First-principles data

Within PET-OMAD-S (machine-learned potential), WMoN2 (Imm2) is found to have a volume of 9.9 Å³/atom.
V₄FeSi (P4/mcc) was studied in PBE, where its volume equals 13.2 Å³/atom.
SbIn₂P₃ (P-6m2) was studied in PET-OMAD-S (machine-learned potential), where its volume equals 21.1 Å³/atom.
Within PBEsol, LaIr2 (Fd-3m) is found to have a volume of 18.6 Å³/atom. Experimentally, it has a volume of 18.92 Å³/atom (diffraction).
Na₂MnCl₄ (Pbam) (-1.5% uniaxial strain along [001]) was studied in SevenNet-l3i5 (machine-learned potential), where its volume equals 23.1 Å³/atom. As measured, unstrained Na2MnCl4 (Pbam) has a volume of 22.66 Å³/atom (diffraction).
KLaZrNbO₆ (F-43m) (at 2.5 GPa) was studied in vdW-DF-C09, where its volume equals 13.3 Å³/atom.
Within CHGNet 0.3.0 (machine-learned potential), AlGaV₂Se₈ (C2) (-1.5% biaxial strain in the (001) plane) (remark: doubtful: it relaxed to a cell whose proportions differ from the given one's by over 8%) is found to have a volume of 28.2 Å³/atom.
ZrVN2 (P-6m2) was studied in AM05, where its volume equals 10.0 Å³/atom.
laurite (RuS₂) was studied in revPBE, where its volume equals 15.2 Å³/atom. In experiments on RuS2 (Pa-3), the volume is 14.72 Å³/atom (diffraction).
Within SevenNet-l3i5 (machine-learned potential), HfTi₄N₅ (Immm) (at 12 GPa) is found to have a volume of 9.7 Å³/atom.
Y₃Pd₄ (R-3) (+3% uniaxial strain along [0001]) was studied in PBEsol, where its volume equals 20.1 Å³/atom.
YAlGa2N4 (Pm) was studied in PBE, where its volume equals 13.0 Å³/atom.
cubic LaAlO₃ (-2% uniaxial strain along [110]) was studied in PBEsol, where its volume equals 10.6 Å³/atom. In the lab, unstrained LaAlO3 (Pm-3m) shows a volume of 11.11 Å³/atom (diffraction).
Within PET-OMat-S (machine-learned potential), Ta₅NbC₂N₄ (Cm) (-1.5% uniaxial strain along [001]) is found to have a volume of 11.7 Å³/atom.
monoclinic HfO₂ (P2₁/c) (-1% biaxial strain in the (001) plane) was studied in PBE, where its volume equals 11.5 Å³/atom. Measurements on unstrained HfO2 (P21/c) find a volume of 11.53 Å³/atom (diffraction).
Within PBEsol, WMoRuCo (Pmmm) is found to have a volume of 13.6 Å³/atom.
Within MACE-MPA-0 (machine-learned potential), GeBiSbTe₄ (C2/m) is found to have a volume of 31.3 Å³/atom.
Within SevenNet-0 (machine-learned potential), Ga3PSb2 (P3m1) is found to have a volume of 26.7 Å³/atom.
Within MACE-MPA-0 (machine-learned potential), LiTaO₃ (C2/c) (-2% biaxial strain in the (100) plane) is found to have a volume of 12.2 Å³/atom. Experimentally, unstrained LiTaO3 (R3c) has a volume of 10.56 Å³/atom (diffraction).
Within PET-OMAD-S (machine-learned potential), PdNiGe2 (P21/m) (+4.5% biaxial strain in the (010) plane) is found to have a volume of 14.7 Å³/atom.
Within PBE+D3(BJ), ZnSe2 (P-3m1) is found to have a volume of 19.5 Å³/atom.
Within PBE+U, EuFe12Co (Fm-3c) is found to have a volume of 13.7 Å³/atom.
PdNiGe (P4/nmm) was studied in MACE-MPA-0 (machine-learned potential), where its volume equals 14.0 Å³/atom.
Within PBE, monoclinic WP₂ is found to have a volume of 14.8 Å³/atom. In the lab, WP2 (C2/m) shows a volume of 14.60 Å³/atom (diffraction).
TiWAl₆ (P4/mmm) was studied in EAM (force field) (remark: doubtful: it relaxed to a cell whose proportions differ from the given one's by over 8%), where its volume equals 16.8 Å³/atom.
Within PET-OMat-S (machine-learned potential), Y₃C₂Br (P-3m1) (+1.5% biaxial strain in the (0001) plane) is found to have a volume of 20.2 Å³/atom.
Within PBEsol, HfRu2NbO8 (P2/m) is found to have a volume of 11.2 Å³/atom.
2H-SnS₂ (P-3m1) (-1.6% biaxial strain in the (0001) plane) was studied in PET-OMAD-S+D3(BJ) (machine-learned potential), where its volume equals 20.7 Å³/atom.
MgCdSe₂ (I-42d) was studied in PBEsol, where its volume equals 27.1 Å³/atom.
CdO (Fm-3m) was studied in PBE+D3(BJ), where its volume equals 13.2 Å³/atom. In the lab, it shows a volume of 12.94 Å³/atom (diffraction).
SnGe2Te3 (P-3m1) was studied in PBEsol, where its volume equals 27.4 Å³/atom.
Within GFN1-xTB (tight binding), wurtzite GaN (P63mc) (+1% uniaxial strain along [11-20]) is found to have a volume of 13.0 Å³/atom. Measurements on unstrained GaN (P63mc) find a volume of 11.52 Å³/atom (diffraction).